Q: What does MACE-MPA-0 (machine-learned potential) give for Fe₃Pt₂Ni₃ [#99] (under uniaxial strain of -1.5% in the [110] direction)?
A: The cell volume per atom is 12.7 Å³ per atom.

Task: estimate the PBE result for Al2PAs [R3m].
Answer: second-order elastic constant C13 37.55 GPa, second-order elastic constant C33 148.9 GPa and second-order elastic constant C44 38.07 GPa

Q: What does PBEsol give for Rb4MoS4 [P-43m]?
A: The net magnetization is 0.22 μB per atom.

Task: estimate the PBE result for Fe₃B [#63] (at the lattice parameters of Re₃B).
Answer: theoretical band gap E_g 0.00 eV

Q: What does LDA give for kyanite (Al₂SiO₅) [#2] (at 1.5 gigapascals)?
A: The theoretical band gap E_g is 5.79 eV.
Experimentally, Al2SiO5 (kyanite, P-1) at ambient pressure has a band gap of 9.4 eV (300 K, normal-incidence specular reflectance).

Q: What does PBEsol give for Rh3Pb2S2 [R-3m]?
A: The ΔH_f is -0.41 eV/atom.

Q: What does PBEsol give for Ta₃Nb₃Pb₂ [#25]?
A: The ΔH_f is 0.15 eV/atom.

Task: estimate the HSE06@PBE result for Li₈PtO₆ [#148] (at 10 gigapascals).
Answer: theoretical band gap E_g 4.22 eV

Q: What does r²SCAN0 give for perovskite CaTiO₃ [#62] (under uniaxial strain of +1% in the [001] direction)?
A: The theoretical band gap E_g is 4.91 eV.
When unstrained CaTiO3 (orthorhombic perovskite, Pnma) is measured, the band gap is 3.62 eV (powder, 300 K, UV-vis diffuse reflectance).

Task: estimate the PBE+D3(BJ) result for CuSnO₂ [#99].
Answer: DOS within ~0.2 eV of E_F 0.387 states/eV per atom and ⟨v_F⟩ 3.529 10⁵ m/s

Task: estimate the LDA result for La2GeI2 [R-3m].
Answer: G_Hill 14.87 GPa, aggregate Young's modulus Y (VRH) 37.48 GPa, second-order elastic constant C11 63.95 GPa, second-order elastic constant C12 18.42 GPa and second-order elastic constant C13 12.93 GPa

Q: What does PBEsol give for GaAl₃N₄ [#115] (at 10 gigapascals)?
A: The a is 3.073 Å, the unit cell dimension c is 8.657 Å, the theoretical density is 4.198 g/cm³, the nearest-neighbor distance averaged over all atoms is 1.872 Å, the minimum first-shell distance around N is 1.864 Å and the distance from nitrogen to the furthest atom in its first coordination sphere is 1.914 Å.

Q: What does SevenNet-0 (machine-learned potential) give for BaLaZr₂O₆ [#225]?
A: The cell volume per atom is 15.1 Å³ per atom.

Task: estimate the PBE+D3(BJ) result for Sn₂S₃Se [#8] (ε_biax = +1.5% in the (100) plane, all other strains zero).
Answer: strain energy 4.748 meV atom⁻¹ and mean in-plane normal stress in the tension-positive convention 2.099 GPa

Task: estimate the r²SCAN result for alpha-AgSbS2 [C2/c] (+0.75% uniaxial strain along [001]).
Answer: theoretical band gap E_g 1.57 eV
Experiment gives unstrained AgSbS2 (miargyrite, C2/c) a band gap of 1.7 eV.

Task: estimate the PBEsol result for CoAu₂AgSn₄ [#10] (under uniaxial strain of +0.5% in the [010] direction).
Answer: DOS within ~0.2 eV of E_F 0.539 states/eV per atom, electron spin polarization in an energy window around E_F -5.27 %, largest single-site spin moment (m_max) 0.312 μ_B, strain energy 0.117 meV atom⁻¹ and stress along the uniaxial loading direction (positive for tension) 0.363 GPa